Computed values

ScBiO4 (Cmmm) was studied in HSE06, where its computed band gap equals 1.8 eV.

Within HSE06, AuI3 (P21/c) is found to have a computed band gap of 0.8 eV.

Within HSE06, V3RuIn12O28 (Imm2) is found to have a computed band gap of 2.4 eV.

Within r2SCAN+rVV10, BeSO4 (I-4) is found to have a computed band gap of 7.9 eV.

Cs2SiB4O9 (C2) (start: r²SCAN) was studied in GW (G₀W₀@r2SCAN), where its computed band gap equals 8.0 eV.

Within r²SCAN, Al5Gd3O12 (Ia-3d) is found to have a computed band gap of 4.8 eV. As measured, it has an optical gap of 5.87 eV (garnet, UV/vis absorption).

Within r²SCAN, Cu2CdGeTeSe3 (Cm) is found to have a computed band gap of 0.1 eV.

AlZnLa3S7 (P63) was studied in HSE06, where its computed band gap equals 3.3 eV.

Cd7Mg8CaO16 (P-1) was studied in r2SCANh, where its computed band gap equals 3.1 eV.

Within r²SCAN, Al6Fe5Mn (Cmmm) is found to have a computed band gap of 0.0 eV.

Within HSE06, AgV2O6 (P-1) is found to have a computed band gap of 1.9 eV.

Within r²SCAN, SrCu4Ga2 (I4/mcm) is found to have a computed band gap of 0.0 eV.

cubic perovskite ZrBaO3 was studied in an optimally tuned hybrid with spin-orbit coupling, where its computed band gap equals 5.3 eV. In experiments on ZrBaO3 (Pm-3m), the band gap is 5.3 eV (cubic perovskite).

ordered HgTe0.25Se0.25S0.5 (I-4) was studied in HSE06, where its computed band gap equals 0.0 eV.

Within HSE06, KClO2 (Cmcm) is found to have a computed band gap of 4.0 eV.

PbC2O4 (P-1) was studied in HSE06, where its computed band gap equals 4.2 eV.

HfZr2 (Cmcm) was studied in r²SCAN, where its computed band gap equals 0.0 eV. In the lab, HfZr2 (phase not stated) shows a band gap of 0 eV (a metal, no gap).

InRhEr (P-62m) was studied in LDA (remark: 4f levels left out), where its computed band gap equals 0.0 eV.

LaScTa2P4O24S2 (P1) was studied in HSE06, where its computed band gap equals 4.9 eV.

Ag4Ga3SbS8O32 (Cm) (no spin) was studied in r2SCANh, where its computed band gap equals 4.4 eV.

BiLaSrBaO6 (Pc) was studied in HSE06, where its computed band gap equals 3.7 eV.

Within DD-r2SCANH with spin-orbit coupling, Ba2NF (R-3m) is found to have a computed band gap of 2.4 eV.

Within DD-r2SCANH with spin-orbit coupling, Zn3Mg8GeTe12 (P1) is found to have a computed band gap of 2.4 eV.

Within HSE06, CsRb2Sb2Cl9 (P-3m1) is found to have a computed band gap of 2.8 eV.

Within HSE06, In2Li2SiSe6 (Cc) is found to have a computed band gap of 2.4 eV. Experimentally, In2Li2SiSe6 (Cc) has a band gap of 2.54 eV (powder).

Within HSE06, Ir7FeMg8F48 (R-3) is found to have a computed band gap of 0.0 eV.

ordered Rb0.5Li0.5Cl (Cmcm) was studied in DD-r2SCANH with spin-orbit coupling, where its computed band gap equals 8.8 eV.

ZrBiO4 (P-1) was studied in HSE06, where its computed band gap equals 2.1 eV.

Bi3Ge6MoO18 (P3) was studied in HSE06, where its computed band gap equals 3.0 eV.

Within HSE06, IrPTe (Pbca) is found to have a computed band gap of 1.5 eV.

K3BiO3 (I-43m) was studied in DD-r2SCANH with spin-orbit coupling, where its computed band gap equals 5.3 eV.

Within r²SCAN, WCd7Zn8Si16P32 (I-4) is found to have a computed band gap of 0.7 eV.